Computed values

1. ordered In₀.₅Ga₀.₅P₀.₂₅As₀.₇₅ (No. 6): MACE-MPA-0+D3(BJ) (machine-learned potential) volume 24.9 Å³/atom
2. ordered Cs₀.₅Li₀.₅PbCl₃ (No. 123): LDA lattice constant a 5.496 Å, lattice constant c 11.02 Å, density 3.825 g/cm³, mean distance to the nearest neighbour 2.968 Å
3. NaCoCl₃ (No. 63): GGA-PBEsol lattice constant a 3.556 Å, lattice constant b 12.03 Å, lattice constant c 8.942 Å, density 3.269 g/cm³, mean distance to the nearest neighbour 2.477 Å, shortest distance from Na to its first shell of neighbours 2.786 Å
4. ordered Ba₀.₅Sr₀.₅TiO₃ (No. 123): GGA-PBEsol calculated smallest direct gap 1.890 eV [measured: Ba0.5Sr0.5TiO3 (alloy, Pm-3m): smallest direct gap 3.96 eV (film, optical transmittance)]
5. thallium monotelluride (No. 140), +2% biaxial strain in the (100) plane, other dimensions held: r²SCAN (remark: doubtful) density of states within about 0.4 eV of the Fermi level 0.253 states/eV per atom
6. In₂B₂P₃As (No. 160): GGA-PBEsol volume 17.9 Å³/atom
7. gold(I) chloride, 2D sheet, -1% biaxial strain in its plane: PBE+D3 calculated smallest direct gap 2.118 eV
8. Zr₃Si₅C₈ (No. 81), +1.5% biaxial strain in the (100) plane: LDA (remark: doubtful: the gap is so narrow that the bands may be inverted) electron effective mass 0.45 m_e
9. demicheleite-(I) (BiSI) (Pnma), +1.5% uniaxial strain along [010]: PBE+D3(BJ) (remark: without LO-TO splitting) highest zone-center phonon 283 cm-1 [measured: BiSI (Pnma): highest zone-centre phonon 284 cm⁻¹ (film, Raman)]
10. ZrW2MoN4 (P3m1), +1% uniaxial strain along [11-20]: GGA-PBEsol density of states within about 0.2 eV of the Fermi level 0.365 states/eV per atom, energy relative to the unstrained cell 1.509 meV/atom, uniaxial stress, positive in tension 4.642 GPa
11. ordered GeS₀.₅Se₀.₅, 2D sheet, +1% biaxial strain in its plane: GGA-PBE (remark: doubtful: it relaxed to a cell whose proportions differ from the given one's by over 8%) energy relative to the unstrained cell 1.281 meV/atom, mean in-plane stress, positive in tension 0.472 N/m
12. Al₂BN₃ (No. 156): GGA-PBEsol volume 9.0 Å³/atom